Simulation summary

Within revPBE+D3, cubic PrH2 is found to have a heat of formation of -0.6 eV/atom. In the lab, PrH2 (Fm-3m) shows a formation enthalpy of -200 kJ/mol (single crystal, 298 K).

Ca4Al6WO16 [I-43m] was studied in vdW-DF-cx, where its volume per atom equals 15 A^3/atom. Experiment gives Ca4Al6WO16 (I-43m) a volume of 14.85 Å³/atom (diffraction).

hexagonal Sc3In was studied in MS2, where its longitudinal wave velocity vl equals 5.30 km s⁻¹, its transverse speed of sound equals 3.13 km s⁻¹ and its ΘD equals 363 K. In experiments on it, the Debye temperature is 343 K (from elastic constants, sound velocity).

Within vdW-DF3-opt2, CsH2PO4 [P21/m] is found to have a volume per atom of 14 A^3/atom. Experiment gives CsH2PO4 (P21/m) a volume of 14.67 Å³/atom (diffraction).